Crystal & Symmetry & System & Method & Remark & Result & experiment \\
\hline
Sn$_3$Pb$_3$SeTe$_5$ & P2/m & neutral missing Sn atom (next to 1 Se and 5 Te), 24-site supercell, all Δμ = 0 relative to the elemental phases & HSE06 & doubtful: it includes the strain energy of another functional's geometry & formation energy 0.95 eV & - \\
chalcopyrite copper indium telluride & - & - & DD-RSH-CAM & - & calculated widest gap near the Fermi level 1.178 eV; calculated gap between filled and empty levels 1.178 eV & band gap 0.96 eV (approximate) \\
AuRh$_4$Ti$_3$ & R$\bar{3}$m & neutral missing Rh atom (14-fold site), simulation box of 32 atoms & r2SCAN & - & density of states within about 0.4 eV of the Fermi level 0.605 states/eV per atom & - \\
Ni$_7$Fe$_2$ & P$\bar{3}$1m & neutral Ni antisite on the Fe site, simulation box of 27 atoms & r2SCAN & - & mean outward shift of the defect site's first shell of neighbours -0.002 Å; largest shift of a host atom 0.057 Å & - \\
AlZn$_4$Ti$_5$ & P4/mmm & - & PET-OMat-S (machine-learned potential) & - & volume 15.7 Å³/atom & - \\
GaMgAs & C2 & (100) slab, 11.1-Å-thick slab & HSE06 & - & electron affinity 4.10 eV & - \\
Al$_3$FeMn$_2$ & P4/mmm & Ga replacing Al (13-fold site), substituted fraction x = 1/12 & r2SCAN & - & density of states within about 0.4 eV of the Fermi level 0.659 states/eV per atom; spin polarisation near the Fermi level -33.53 %; net spin moment of the cell 24.21 μB; largest spin moment on one atom 3.167 μB & - \\
InNa$_3$Cl$_6$ & R3 & neutral Cl self-interstitial, simulation box of 30 atoms & PBEsol & doubtful & calculated widest gap near the Fermi level 2.145 eV & - \\
SnNb$_6$Se$_8$ & P$\bar{3}$ & Br replacing Se (6-fold site), substituted fraction x = 1/16 & PBEsol & - & lattice constant a 9.945 Å; lattice constant c 3.455 Å; mean distance from the doped site to its 6 nearest neighbours 2.758 Å; change in volume per atom 0.907 % & - \\
sillimanite (Al$_2$SiO$_5$) & Pnma & Cu replacing Al (6-fold site), substituted fraction x = 1/8 & r2SCAN & - & calculated widest gap near the Fermi level 3.962 eV; calculated gap between filled and empty levels 0.982 eV & undoped Al2SiO5 (Pnma): band gap 9.1 eV (single crystal, XPS valence edge plus core-level electron energy loss onset) \\
ScKSeTe & R3m & neutral missing Te atom, simulation box of 28 atoms & r2SCAN & doubtful: the moment doesn't fit the electron count, so bands are partly filled on this k-mesh & net spin moment of the cell 1.776 μB; largest spin moment on one atom 0.181 μB & - \\
Na2CoSnO4 & P2/m & F substituting for O (3-fold site), 1 in 16 & r2SCAN & - & lattice constant a 5.505 Å; lattice constant b 3.118 Å; lattice constant c 5.669 Å; mean distance from the doped site to its 3 nearest neighbours 2.271 Å; change in volume per atom 1.058 % & - \\
calcium hexafluorotitanate & Fm$\bar{3}$m & (001) slab, 4.1-Å-thick slab & HSE06 & - & ionization potential 10.55 eV & - \\
L12 Pd$_3$Fe & Pm$\bar{3}$m & Re replacing Pd, substituted fraction x = 1/24 & WC & doubtful: it includes the strain energy of another functional's geometry & substitution energy 1.09 eV & - \\
PtNb$_6$B$_7$ & C2/c & well-separated dopants & r2SCAN+SOC & doubtful: it includes the strain energy of another functional's geometry & interaction energy of the pair (negative for attraction) 0.014 eV & - \\
V$_4$O$_9$Br & Cm & middle dopant pair & r2SCAN & - & calculated widest gap near the Fermi level 1.486 eV; calculated gap between filled and empty levels 0.068 eV & - \\
PdCs$_2$Te$_2$ & Pbam & - & HSE06 & - & bulk modulus 21 GPa & - \\
In$_2$Au$_6$Pd & C2/m & (010) slab, 6.2-Å-thick slab & HSEsol & - & work function 4.77 eV & - \\
SrBiVO5 & P-1 & neutral O vacancy (site 4 of 5), 32-atom cell & HSE06 & - & calculated widest gap near the Fermi level 3.027 eV; calculated gap between filled and empty levels 3.027 eV & - \\
Zn$_4$ScLa$_3$ & P4/mmm & neutral Zn antisite on the La site (12-fold site), simulation box of 32 atoms & HSE06 & - & density of states within about 0.4 eV of the Fermi level 0.728 states/eV per atom & - \\
IrRuO$_4$ & I4$_1$md & - & HSE06 & - & volume 10.3 Å³/atom & - \\
Sc$_2$NO & C2/c & (001) slab, 11.1-Å-thick slab & HSE06 & doubtful: it includes the strain energy of another functional's geometry & surface energy 1.35 J/m2 & - \\
Zn$_3$Hg$_3$SeTe$_5$ & Pm & - & HSE06 & - & calculated widest gap near the Fermi level 0.674 eV; calculated gap between filled and empty levels 0.674 eV & - \\
indium niobate & P2/c & - & SevenNet-0 (machine-learned potential) & - & volume 12.6 Å³/atom & volume 11.96 Å³/atom (diffraction) \\
SnZnMnSe$_4$ & Imma & - & PBEsol & - & density of states within about 0.4 eV of the Fermi level 0.424 states/eV per atom; spin polarisation near the Fermi level 19.74 %; largest spin moment on one atom 3.450 μB & - \\
KBiSeTe & R3m & (11-20) surface, 10.9 Å film & PBEsol & - & calculated band gap 1.05 eV & - \\
PdSrP & I4$_1$md & (100) slab, 10.5-Å-thick slab & r2SCAN+SOC & - & work function 3.25 eV & - \\
Y3Ir7B2 & C2/m & - & PBEsol & - & density of states within about 0.4 eV of the Fermi level 0.730 states/eV per atom & - \\
TiCu3O4 & Cm & - & r2SCAN & - & lattice constant a 11.72 Å; lattice constant b 2.950 Å; lattice constant c 7.261 Å & - \\
Fe$_2$GeO$_5$ & Cmcm & (001) slab, 14.2-Å-thick slab & HSE06 & - & magnetic moment 1.08 μB/atom & - \\
Ga2TeSe4 & I4/m & - & HSE06 & - & calculated band gap 2.29 eV & - \\
NbWPd2Si2 & P21/m & - & r2SCAN+SOC & doubtful: it includes the strain energy of another functional's geometry & formation energy -0.45 eV/atom & - \\